## ZnTe (P6422), -1.2% biaxial strain in the (11-20) plane
DD-r2SCANH results
calculated band gap: 1.37 eV
measured: unstrained ZnTe (F-43m): band gap 2.39 eV (2 K)